r²SCAN+D3(BJ) run on Hg₃Zn₂Te₅ in I4̄m2, No. 119 finished: atomic volume = 32.0 A^3/atom
HSE06 run on Zn₄SSe₂Te in P4̄m2, No. 115 finished: atomic volume = 23.7 A^3/atom
r²SCAN run on LaPt₄Al₃ in R3̄m, No. 166, biaxial ε∥ = +0.75%, (112̄0) plane finished: atomic volume = 17.9 A^3/atom
PBEsol run on NbVMo in P3m1, No. 156 finished: atomic volume = 15.2 A^3/atom
PBEsol run on Mg₂Zn₃STe₄ in R3m, No. 160, biaxial ε∥ = +1%, (112̄0) plane finished: atomic volume = 28.1 A^3/atom
HSE06 run on SrAg₂Se₂ in I4/mmm, No. 139 finished: atomic volume = 23.7 A^3/atom
HSE06 run on CsI₃ in R3̄m, No. 166 finished: atomic volume = 50.6 A^3/atom [measured: CsI3 (Pnma): volume 47.45 Å³/atom (diffraction)]
r²SCAN+D4 run on AgAlSiS₄ in I4̄, No. 82, biaxial ε∥ = -0.5%, (001) plane finished: atomic volume = 21.6 A^3/atom